DFT results

Cu2BaS2 (Fmmm) by r²SCAN → mean atomic volume 21.8 Å³ per atom [experiment: Cu2BaS2 (Pnma): volume 19.67 Å³/atom (diffraction)]
FeCuLa2O6 (R-3) by r²SCAN → total magnetic moment per atom 0.30 μ_B/atom
PdFe3N (Pm-3m), transition: Curie by PBE force theorem, mean field → Curie temperature TC in the mean-field approximation (force theorem) 1308 K
Ir15V2Zr3 (P4/mmm) by GGA-PBE → mean atomic volume 15.1 Å³ per atom